DFT results

compound & space group & system & experimental value & functional & remark & result \\
\hline
SiC & C2/m, #12 & -1.2% uniaxial strain along [100] & unstrained SiC (R3m): volume = 10.33 Å³/atom (diffraction) & TPSS & - & volume 10.8 Å³ per atom \\
Ca6Al2O & C2/m, #12 & - & - & HSE & - & density of states within about 0.2 eV of the Fermi level 0.637 states/eV per atom \\
Ca2PdGe & Amm2, #38 & - & - & SCAN+rVV10 & - & density of states within about 0.2 eV of the Fermi level 0.568 states/eV per atom; mean Fermi velocity 4.171 10⁵ m/s \\
B2NP & P-4m2, #115 & +2.4% biaxial strain in the (001) plane & - & PET-OMat-S (machine-learned potential) & - & mean lattice thermal conductivity at 300 K 39.12 W/(m K); lattice thermal conductivity across the c axis at 300 K 41.97 W/(m K); lattice thermal conductivity along the c axis at 300 K 33.42 W/(m K); mean lattice thermal conductivity at 300 K with a single isotope of each element 40.38 W/(m K) \\
Ag3Cu & I4/mmm, #139 & - & - & r²SCAN & - & lowest optical phonon at the zone centre (negative if imaginary) 102.3 cm⁻¹ \\
cubic CaSiO3 perovskite & Pm-3m & +4.5% biaxial strain in the (110) plane & unstrained CaSiO3 (P-1): volume = 12.56 Å³/atom (diffraction) & r2SCAN+D3(BJ) & - & volume 9.7 Å³ per atom \\
VIrRhZn & Imm2, #44 & - & - & r²SCAN & - & lattice constant a 3.991 Å; lattice constant b 3.993 Å; lattice constant c 6.766 Å; density 12.68 g/cm³; mean distance to the nearest neighbour 2.616 Å; mean distance from V to its 12 nearest neighbours 2.685 Å \\
Sn3C2Si3 & P3m1 & - & - & HSE & without LO-TO splitting & highest zone-center phonon 812 cm⁻¹ \\
LiZn2GaS4 & I-42m & - & - & GGA-PBEsol & - & computed smallest direct gap 2.496 eV \\
bismuthinite (Bi2S3) & Pnma & +1.2% shear strain between [010] and [100] & Bi2S3 (Pnma): smallest direct gap = 1.7 eV (electrodeposited film) & DD-RSH-CAM & - & computed smallest direct gap 2.156 eV \\
IrSbP & P2_1/c, #14 & +3% biaxial strain in the (001) plane, other dimensions held & - & GGA-PBEsol & doubtful & static dielectric constant 30.6 \\
Ti5VCN5 & P3m1, #156 & - & - & GGA-PBEsol & without LO-TO splitting & highest zone-center phonon 683 cm⁻¹ \\
MgCd2P2 & P-3m1 & - & - & sX-LDA & - & computed smallest direct gap 0.783 eV \\
β-BaHfP2O8 & - & +0.75% biaxial strain in the (0001) plane & - & GGA-PBEsol & without LO-TO splitting & highest zone-center phonon 1180 cm⁻¹ \\
YHfB4 & P6/mmm, #191 & 2 + 2 superlattice & - & rMS-RPBEl & - & volume 11.0 Å³ per atom \\
K2Pd3Se4 & Fmmm & - & - & GGA-PBEsol & - & electron effective mass 0.54 electron masses \\
CuMg3Zn2 & Amm2, #38 & - & - & GGA-PBEsol & - & density of states within about 0.4 eV of the Fermi level 0.326 states/eV per atom; highest zone-centre vibration of the computed cell 309.5 cm⁻¹ \\
SiP & C2/m, #12 & +3% uniaxial strain along [010] & unstrained SiP (Cmc21): band gap = 1.71 eV & HSE06+D3(BJ) & - & computed band gap 0.88 eV \\
Sr3Bi2 & P-3m1 & - & - & PBEsol+D3(BJ)+U+SOC & doubtful: the gap is so narrow that the bands may be crossed or inverted & computed band gap 0.02 eV \\
Ti2SiGe & P2/m, #10 & - & - & HSE & - & formation energy -0.54 eV per atom \\
TiSiO4 & I4_1md, #109 & - & - & MACE-MPA-0 (machine-learned potential) & - & elastic constant C44 156.0 GPa; highest zone-centre vibration of the computed cell 859.2 cm⁻¹; Poisson's ratio (Hill average) 0.258; longitudinal speed of sound in a polycrystal 10.19 km/s; transverse speed of sound in a polycrystal 5.819 km/s; elastic Debye temperature 915.0 K \\
Zr2N2O & I4/mmm, #139 & - & - & PBEsol on HSE06 bands + spin-orbit coupling & - & electron mobility at 300 K (mean over directions) 188.2 cm²/(V s); electron mobility at 300 K (in the basal plane) 281.3 cm²/(V s); electron mobility at 300 K (along c) 1.982 cm²/(V s); electron mobility at 300 K (in the strained plane, on average) 281.3 cm²/(V s); electron mobility at 300 K (normal to the strained plane) 1.982 cm²/(V s); hole mobility at 300 K (mean over directions) 72.09 cm²/(V s) \\
VNi2 & Cmcm, #63 & - & - & GGA-PBEsol & - & bulk modulus 232 GPa \\
ScHfRh2 & Fm-3m & - & - & GGA-PBEsol & - & volume 16.6 Å³ per atom \\